Calculations on stannite Cu2MnSnSe4 in I-42m with DFT-PBEsol yield a calculated density of 5.586 g/cc, a mean nearest-neighbor separation of 2.426 Å, a lattice constant a of 5.699 Å, a unit-cell edge length c of 11.29 Å and a mean Mn-site bond distance (CN = 4) of 2.470 Å. In the lab, Cu2MnSnSe4 (I-42m) shows a density of 5.43 g/cm³ (tetragonal, X-ray density) and a = 5.762 Å (tetragonal).
Calculations on Ti3SiO4 in Imm2 with DFT-PBEsol yield a calculated density of 4.792 g/cc, a mean nearest-neighbor separation of 2.076 Å, a lattice constant a of 2.739 Å, a lattice parameter b of 11.85 Å, a unit-cell edge length c of 5.034 Å and a mean Si-site bond distance (CN = 4) of 2.235 Å.
Calculations on hafnium silicate (HfSiO4) in C2 with DFT-PBEsol yield a calculated density of 3.745 g/cc, a mean nearest-neighbor separation of 1.749 Å, a lattice constant a of 9.185 Å and a mean Hf-site bond distance (CN = 4) of 1.934 Å. As measured, HfSiO4 (zircon type (hafnon), I41/amd) has a density of 6.95 g/cm³ (synthetic).
With DFT-PBE, we obtain for InAuH2O4 in Pm a calculated density of 7.474 g/cc, a mean nearest-neighbor separation of 1.432 Å, a lattice constant a of 4.559 Å, a lattice parameter b of 3.539 Å, a unit-cell edge length c of 5.206 Å and a conventional unit cell angle β of 92.28 °.
With PBE+D3(BJ), we obtain for Ga3Se2S in Cm a calculated density of 4.714 g/cc, a mean nearest-neighbor separation of 2.405 Å, a lattice constant a of 15.85 Å, a lattice parameter b of 3.713 Å, a unit-cell edge length c of 11.68 Å and a conventional unit cell angle β of 125.1 °.
Calculations on ordered Hf0.5Zr0.5Se2 in P-4m2 with DFT (LDA) yield a calculated density of 7.184 g/cc, a mean nearest-neighbor separation of 2.641 Å, a lattice constant a of 4.539 Å, a unit-cell edge length c of 6.570 Å and a mean first-shell distance at the Se site of 3.011 Å.
Calculations on ZnVCrO4 in Imma with DFT-PBEsol yield a calculated density of 5.409 g/cc, a mean nearest-neighbor separation of 1.957 Å, a lattice constant a of 5.786 Å, a lattice parameter b of 5.954 Å, a unit-cell edge length c of 8.282 Å and a mean Zn-site bond distance (CN = 4) of 1.945 Å.
Calculations on wurtzite lithium chloride with DFT-PBE yield a calculated density of 1.683 g/cc, a mean nearest-neighbor separation of 2.385 Å, a lattice constant a of 3.924 Å, a unit-cell edge length c of 6.276 Å and a mean Cl-site bond distance (CN = 4) of 2.387 Å. Measurements on LiCl (P63mc) find a = 3.852, c = 6.118 Å (film, 223 K, powder X-ray diffraction). Measurements on LiCl (cubic, Fm-3m) find a density of 2.07 g/cm³ (298 K).
With DFT-r2SCAN, we obtain for NbZrTa2Si8 in Amm2 a calculated density of 6.956 g/cc, a mean nearest-neighbor separation of 2.520 Å, a lattice constant a of 7.175 Å, a lattice parameter b of 3.578 Å, a unit-cell edge length c of 14.33 Å and a mean Ta-site bond distance (CN = 10) of 2.712 Å.
Calculations on K2TaF4Cl2 in P4/mmm with DFT-PBE yield a calculated density of 3.042 g/cc, a mean nearest-neighbor separation of 2.424 Å, a lattice constant a of 4.385 Å, a unit-cell edge length c of 11.53 Å and a mean Ta-site bond distance (CN = 6) of 2.099 Å.
With DFT-PBE, we obtain for InGaAl2S6 in Cm a calculated density of 3.450 g/cc, a mean nearest-neighbor separation of 2.330 Å, a lattice constant a of 16.04 Å, a lattice parameter b of 3.710 Å, a unit-cell edge length c of 7.141 Å and a conventional unit cell angle β of 102.5 °.
With DFT-PBEsol, we obtain for Cr2Pt2SnSb in R3m (remark: not the ground state) a calculated density of 10.65 g/cc, a mean nearest-neighbor separation of 2.637 Å, a lattice constant a of 4.324 Å, a unit-cell edge length c of 21.22 Å and a mean Cr-site bond distance (CN = 4) of 2.650 Å.
Calculations on Ti2P4S in P-6m2 with DFT-PBE yield a calculated density of 2.728 g/cc, a mean nearest-neighbor separation of 2.353 Å, a lattice constant a of 4.209 Å, a unit-cell edge length c of 9.990 Å and a mean S-site bond distance (CN = 3) of 2.430 Å.
Calculations on W2Cr5N7 in P-6m2 with DFT-r2SCAN yield a calculated density of 9.827 g/cc, a mean nearest-neighbor separation of 2.064 Å, a lattice constant a of 2.759 Å, a unit-cell edge length c of 18.60 Å and a mean Cr-site bond distance (CN = 6) of 2.055 Å.
Calculations on SmLa in Pm-3m with DFT-PBEsol yield a calculated density of 7.109 g/cc, a mean nearest-neighbor separation of 3.527 Å, a lattice constant a of 4.073 Å and a minimum Sm–neighbor distance d_min of 3.527 Å.
Calculations on ZnNS3 in C2/m with PBE+D3(BJ) yield a calculated density of 3.485 g/cc, a mean nearest-neighbor separation of 1.867 Å, a lattice constant a of 5.592 Å, a lattice parameter b of 9.665 Å, a unit-cell edge length c of 6.540 Å and a conventional unit cell angle β of 108.8 °.
Calculations on CsNdTi2O6 in P4/mmm with DFT-PBE yield a calculated density of 6.147 g/cc, a mean nearest-neighbor separation of 2.138 Å, a lattice constant a of 4.007 Å, a unit-cell edge length c of 7.890 Å and a mean Nd-site bond distance (CN = 12) of 2.696 Å.
With DFT (LDA), we obtain for potassium nitrate (KNO3) in Pmmn (starting from the P21/m structure) a calculated density of 2.750 g/cc, a mean nearest-neighbor separation of 1.544 Å, a lattice constant a of 4.930 Å, a lattice parameter b of 5.336 Å, a unit-cell edge length c of 4.642 Å and a minimum K–neighbor distance d_min of 2.702 Å. Experiment gives KNO3 (Pnma) a density of 2.1 g/cm³ (specific gravity).
Calculations on Mn5FeSi2 in Amm2 with DFT-r2SCAN yield a calculated density of 6.410 g/cc, a mean nearest-neighbor separation of 2.522 Å, a lattice constant a of 4.182 Å, a lattice parameter b of 5.488 Å, a unit-cell edge length c of 8.731 Å and a mean Si-site bond distance (CN = 12) of 2.608 Å.
Calculations on cubic inverse perovskite Ca3SiO with DFT-PBE yield a calculated density of 2.600 g/cc, a mean nearest-neighbor separation of 2.554 Å, a lattice constant a of 4.717 Å and a mean Ca-site bond distance (CN = 2) of 2.358 Å.
Calculations on HfGeO4 in I-4m2 with DFT-PBE yield a calculated density of 6.851 g/cc, a mean nearest-neighbor separation of 1.952 Å, a lattice constant a of 3.865 Å and a unit-cell edge length c of 10.23 Å.
Calculations on Si3Sb4 in Fd-3m with DFT-r2SCAN yield a calculated density of 5.178 g/cc, a mean nearest-neighbor separation of 2.651 Å, a lattice constant a of 11.36 Å and a mean Sb-site bond distance (CN = 4) of 2.719 Å.
Calculations on lithium nickel silicate (Li2NiSiO4) in Fmm2 with DFT-PBEsol yield a calculated density of 3.433 g/cc, a mean nearest-neighbor separation of 1.757 Å, a lattice constant a of 5.958 Å, a lattice parameter b of 6.213 Å, a unit-cell edge length c of 8.606 Å and a mean Ni-site bond distance (CN = 4) of 1.960 Å.
With DFT-PBEsol, we obtain for BaNbMnBi2 in I-4m2 a calculated density of 8.647 g/cc, a mean nearest-neighbor separation of 2.961 Å, a lattice constant a of 4.189 Å, a unit-cell edge length c of 15.39 Å and a mean Bi-site bond distance (CN = 4) of 2.811 Å.
With DFT-r2SCAN, we obtain for ordered In0.5Ga0.5Te in I222 a calculated density of 5.890 g/cc, a mean nearest-neighbor separation of 2.886 Å, a lattice constant a of 6.990 Å, a lattice parameter b of 8.367 Å, a unit-cell edge length c of 8.478 Å and a mean Te-site bond distance (CN = 2) of 2.741 Å.
Calculations on cadmium telluride (CdTe) in P6_3/mmc with DFT-PBEsol yield a calculated density of 7.265 g/cc, a mean nearest-neighbor separation of 3.016 Å, a lattice constant a of 4.241 Å, a unit-cell edge length c of 7.044 Å and a mean Te-site bond distance (CN = 6) of 3.016 Å. When CdTe (F-43m) is measured, the density is 5.86 g/cm³ (300 K).
With DFT-PBE, we obtain for Hf2TiN3 in C2/m (ordered C2/m structure) a calculated density of 11.18 g/cc, a mean nearest-neighbor separation of 2.212 Å, a lattice constant a of 5.463 Å, a lattice parameter b of 9.476 Å, a unit-cell edge length c of 5.443 Å and a conventional unit cell angle β of 109.5 °.
With DFT-PBE, we obtain for AlW3 in P2/m a calculated density of 15.15 g/cc, a mean nearest-neighbor separation of 2.700 Å, a lattice constant a of 2.732 Å, a lattice parameter b of 4.444 Å, a unit-cell edge length c of 5.333 Å and a conventional unit cell angle β of 101.6 °.
Calculations on ZrSiO4 in Pmc21 with DFT-PBEsol yield a calculated density of 3.385 g/cc, a mean nearest-neighbor separation of 1.792 Å, a lattice constant a of 3.740 Å, a lattice parameter b of 8.687 Å, a unit-cell edge length c of 5.535 Å and a mean Si-site bond distance (CN = 5) of 1.756 Å. As measured, ZrSiO4 (phase not stated) has a density of 4.6 g/cm³ (293 K).
With DFT-PBEsol, we obtain for V3PdCu3Mg in P4mm a calculated density of 7.430 g/cc, a mean nearest-neighbor separation of 2.570 Å, a lattice constant a of 3.769 Å, a unit-cell edge length c of 7.462 Å and a mean Mg-site bond distance (CN = 12) of 2.683 Å.
With DFT-PBE, we obtain for Rh5Ni3 in Cmm2 a calculated density of 11.03 g/cc, a mean nearest-neighbor separation of 2.586 Å, a lattice constant a of 5.316 Å, a lattice parameter b of 7.439 Å, a unit-cell edge length c of 5.258 Å and a mean Rh-site bond distance (CN = 12) of 2.644 Å.
Calculations on PbC3 in P-4m2 with DFT-PBE yield a calculated density of 8.215 g/cc, a mean nearest-neighbor separation of 1.867 Å, a lattice constant a of 2.733 Å, a unit-cell edge length c of 6.582 Å and a mean Pb-site bond distance (CN = 4) of 2.733 Å.